Crystal, Symmetry, Functional, Average volume per atom [Å³ per atom], measured
TaMoCN, #187, r2SCAN meta-GGA, 11, -
GeSnSiN4, #8, PET-OMat-S (machine-learned potential), 11, -
Ni2GeSi, Pmm2, MACE-MPA-0 (machine-learned potential), 12, -
BiSbTe3, #160, PBE+D3(BJ), 33, -
ordered Zn0.5Cd0.5Ga2O4, #216, MACE-MPA-0 (machine-learned potential), 11, -
Ti2ReRu, #225, PET-OMat-S (machine-learned potential), 15, -
Y2Sc2InN5, #139, SevenNet-0 (machine-learned potential), 13, -
low cristobalite (SiO2), -, PET-MAD-S 1.6 (machine-learned potential), 14, "volume 14.36 Å³/atom (301 K, diffraction)"
VGe2Sb, R3m, DFT (PBEsol), 19, -
ordered In0.5Ga0.5Sb, #8, DFT (PBEsol), 25, -
Co, Fm-3m, DFT (PBE), 11, "volume 11.13 Å³/atom (291 K, diffraction)"
Sr2PbTiO6, I4/m, LDA+U, 13, -
GeSiO4, P21/c, DFT (PBE), 9, -
MoGe2, #62, PET-OMat-S (machine-learned potential), 16, volume 15.65 Å³/atom (diffraction)
zinc-blende AlAs, F-43m, RPBE, 24, volume 22.67 Å³/atom (diffraction)
Mg2SnO4, Pbam, r2SCAN meta-GGA, 11, -
Ag2GeS3, Cmc21, PET-MAD-S 1.6 (machine-learned potential), 22, volume 22.06 Å³/atom (diffraction)
Th3Sc, #221, DFT (PBEsol), 29, -
Sc6AlIn3N10, Amm2, PET-OMat-S (machine-learned potential), 12, -
ScTa3Re2, #44, PET-OMAD-S (machine-learned potential), 18, -
BiSbSe2Te, #160, r2SCAN+D3(BJ), 30, -
Si4Ge3C, #215, DFT (PBEsol), 18, -
SnSi3, C2/m, r2SCAN meta-GGA, 23, -
Ga6AsP2Sb3, #157, PET-OMat-S (machine-learned potential), 26, -
epsilon-InSe, -, MACE-MPA-0+D3(BJ) (machine-learned potential), 30, -
In3P2As, #6, DFT (PBEsol), 26, -
Ta2Fe2BiSb, #115, rSCAN, 18, -
Cu4Al, #166, EAM (force field), 12, -
ordered GeS0.5Se0.5, #11, rVV10, 24, -
ordered Cd0.25Mg0.75O, #8, DFT (PBE), 13, -
MnFeNi, P3m1, MEAM (force field), 12, -
ZnGeN2, #160, PET-OMat-S+D3(BJ) (machine-learned potential), 12, ZnGeN2 (Pna21): volume 11.40 Å³/atom (diffraction)